MS-PBEl gives tetragonal KCo2Se2 (I4/mmm) (remark: doubtful: it relaxed to a cell whose proportions differ from the given one's by over 8%) an atomic volume of 21.5 Å³/atom.

MACE-MPA-0 (machine-learned potential) gives tetragonal Sc2Ni9Ga (P4/mmm) a C44 of 94.82 GPa, a Poisson's ratio (Voigt–Reuss–Hill average) of 0.302, a longitudinal sound speed in the polycrystalline material of 5.723 km/s, an isotropic aggregate VS of 3.050 km/s and an elastic Debye temperature θD of 438.7 K.

PBEsol gives trigonal Ba3SrSn2O6 (P-3m1) a lowest optical-branch frequency at the BZ center (negative for an imaginary mode) of -127.8 cm-1, an orientationally averaged electronic relative permittivity εr,∞ of 4.906, a static refractive index n(0) averaged over directions of 2.215 and a signed birefringence (nε − nω) of -0.034.

DD-RSH-CAM predicts that tetragonal Ca2MoSeO8 (I-4) (+1.8% [110]/[001] shear strain) has a theoretical lowest direct band-gap energy E_dir of 7.270 eV.

PBEsol predicts that cubic copper(I) selenide (Pn-3m) has a theoretical lowest direct band-gap energy E_dir of 1.625 eV. When Cu2Se (α, Fm-3m) is measured, the band gap is 1.25 eV.

r2SCAN gives tetragonal Ta6HfRu (I4/mmm) a mean density of states in a window of roughly ±0.2 eV centred on EF of 0.915 states/eV per atom.

MS-PBEl gives monoclinic CoPtIr2Ge2Si6 (Pm) a theoretical band-gap energy of 0.00 eV.

r2SCAN predicts that Mg2AgAuO4 (Cmmm) has a lattice parameter along the a axis of 5.613 Å, a cell parameter along the b axis of 11.23 Å, a lattice parameter c of 2.998 Å, a mass per unit volume of 7.335 g/cm^3 and a mean nearest-neighbor separation of 2.039 Å.

PET-OMat-S (machine-learned potential) gives cubic Cr2As (Fm-3m) (remark: not the ground state) an atomic volume of 15.7 Å³/atom. In the lab, Cr2As (P4/nmm) shows a volume of 13.64 Å³/atom (diffraction).

PBEsol gives hexagonal Ru7Ge3Si (P-6m2) a lowest optical-branch frequency at the BZ center (negative for an imaginary mode) of -113.7 cm-1.

PBEsol+D3(BJ) predicts that hexagonal CuCNS (P6_3mc) (+3.38% [0001]/[11-20] shear strain) has a harmonic mean of the directional hole effective masses of 0.822 m_0.

r2SCAN gives tetragonal Zr2WAu (P4/mmm) a mass per unit volume of 12.11 g/cm^3, a mean nearest-neighbor separation of 2.901 Å, a lattice parameter along the a axis of 3.403 Å, a lattice parameter c of 6.670 Å and a mean bond length between the W site and its 8 nearest neighbours of 2.873 Å.

MS2 gives monoclinic PbSe3 (P2_1/m) (remark: doubtful: it includes the strain energy of another functional's geometry) a ΔEf of -0.14 eV atom⁻¹.

MS0 gives Rh3Zn2In (P4/mmm) (remark: doubtful: the cell isn't fully relaxed) an atomic volume of 14.2 Å³/atom.

r2SCAN+D3(BJ) gives triclinic C32H34N2O2S2 (P-1) (P = 4.5 GPa) (remark: without LO-TO splitting) a top zone-centre optical mode of 3284 cm-1.

rev-vdW-DF2 gives trigonal W3S2Se2Te2 (P3m1) an atomic volume of 21.8 Å³/atom.

PBEsol predicts that tetragonal SrPdGe3 (I4mm) has a mean density of states in a window of roughly ±0.2 eV centred on EF of 0.364 states/eV per atom, a Hill-averaged shear modulus GH of 34.00 GPa, an E_Hill of 89.63 GPa, a C11 of 121.2 GPa, a C12 of 58.09 GPa and a C13 of 63.78 GPa.

PBEsol predicts that hexagonal cadmium sulfide (P6_3mc) (initial space group P63mc) (remark: without LO-TO splitting) has a top zone-centre optical mode of 297 cm-1. In the lab, CdS (F-43m) shows a highest zone-centre phonon of 246 cm⁻¹ (film, 4.1 nm, 100 K, in situ resonant Raman).

PET-OMat-S (machine-learned potential) gives CdMgSSe (R3m) a ΔEf of -0.98 eV atom⁻¹.

rMS-RPBEl predicts that Na5HF4 (C2/m) has a theoretical lowest direct band-gap energy E_dir of 6.111 eV.

r2SCAN predicts that tetragonal Ta4Ag (I4/m) has a C33 of 247.6 GPa, a C44 of 70.95 GPa, a Poisson's ratio (Voigt–Reuss–Hill average) of 0.359, a longitudinal sound speed in the polycrystalline material of 4.115 km/s, an isotropic aggregate VS of 1.932 km/s and an elastic Debye temperature θD of 247.1 K.

r2SCAN+D3(BJ) gives C6H5BrN2 (P-1) a Hill-averaged shear modulus GH of 3.03 GPa, an E_Hill of 8.35 GPa and a Poisson's ratio (Voigt–Reuss–Hill average) of 0.378.

PBEsol predicts that cubic BaPbTaNbO6 (F-43m) has a mean density of states in a window of roughly ±0.2 eV centred on EF of 0.315 states/eV per atom, a Hill-averaged shear modulus GH of 62.61 GPa, an E_Hill of 169.6 GPa, a C11 of 364.5 GPa, a C12 of 109.4 GPa and a C44 of 37.18 GPa.

HSE06+D3(BJ) gives rhombohedral Sn3S2SeTe3 (R3) (remark: doubtful: it includes the strain energy of another functional's geometry) a ΔEf of -0.26 eV atom⁻¹.

GW (G0W0 from r2SCAN) predicts that hexagonal Ge3SiC4 (P-6m2) (uniaxially strained by -2% along [11-20]) has a theoretical band-gap energy of 2.23 eV.

PET-OMAD-S+D3(BJ) (machine-learned potential) predicts that C16H11ClO (P1) has an atomic volume of 9.6 Å³/atom. Experiment gives it a volume of 10.22 Å³/atom (100 K, diffraction).

PET-OMat-S (machine-learned potential) gives cubic Ru6PtPd (Fm-3m) an atomic volume of 14.1 Å³/atom.

PBEsol gives Sc3CoSn3Ge2 (P-62m) an atomic volume of 19.2 Å³/atom.

SG4 gives orthorhombic TaNbW2 (Pmmm) (biaxial ε∥ = +3%, (001) plane) a mean density of states in a window of roughly ±0.2 eV centred on EF of 0.680 states/eV per atom, a mean Fermi velocity ⟨vF⟩ of 6.671 10⁵ m/s, a strain-induced change in total energy of 27.32 meV atom⁻¹ and a ⟨σ∥⟩ (tension positive) of 9.271 GPa.

SevenNet-0 (machine-learned potential) predicts that monoclinic PdCo2AsTe (P2_1/m) (remark: without LO-TO splitting) has a top zone-centre optical mode of 277 cm-1.

rev-vdW-DF2 gives Cu2SnC2 (Imm2) an atomic volume of 14.5 Å³/atom.

r2SCAN predicts that tetragonal Mg3IrAu2 (P4/mmm) has a C33 of 124.9 GPa, a C44 of 65.02 GPa, a Poisson's ratio (Voigt–Reuss–Hill average) of 0.308, a longitudinal sound speed in the polycrystalline material of 3.957 km/s, an isotropic aggregate VS of 2.085 km/s and an elastic Debye temperature θD of 272.8 K.